Simulation summary

Crystal & Symmetry & Case & Theory & Remark & Result & experiment \\
\hline
tetragonal gallium(III) phosphate (GaPO$_4$) & I-4 & (100) slab, 4.9 Å thick & HSE06 & - & computed direct gap E$_g$,dir 4.883 eV & bulk GaPO4 (P3121): band gap = 7.1 eV \\
WSnSe4 & P-6m2 & Cr substituting for W, 1 in 4 & MACE-MPA-0 (machine-learned potential) & doubtful: it includes the strain energy of another functional's geometry & substitution energy 0.71 eV & - \\
rhombohedral diindium trisulfide (In$_2$S$_3$) & R-3m & - & HSE06 & - & computed direct gap E$_g$,dir 1.871 eV & In2S3 (β, I41/amd): smallest direct gap = 2.03 eV (300 K, optical) \\
RuIrO4 & Cmmm & (010) surface, 6.3 Å film & LDA & doubtful: it includes the strain energy of another functional's geometry & surface energy per unit area 1.84 J m⁻² & - \\
quartz (silicon(IV) oxide) & P3$_1$21 & (0001) slab, 10.9 Å thick & PET-OMat-S (machine-learned potential) & - & surface energy per unit area 2.23 J m⁻² & SiO2 (quartz, P3121): mean surface energy = 0.78 J/m² (powder) \\
rhombohedral Mg$_2$SSe & R3m & (11-20) slab, 8.3 Å thick & HSE06@PBE & - & electron affinity χ 3.09 eV & - \\
orthorhombic Ru$_2$Ir & Immm & - & r²SCAN & - & density of states within about 0.2 eV of the Fermi energy 0.934 states/eV per atom; average band velocity magnitude at E$_F$ 6.060 10⁵ m/s & - \\
cubic Ta$_6$SnPb & Pm-3 & - & r2SCAN+rVV10 & doubtful & density of states within about 0.4 eV of the Fermi energy 0.834 states/eV per atom & - \\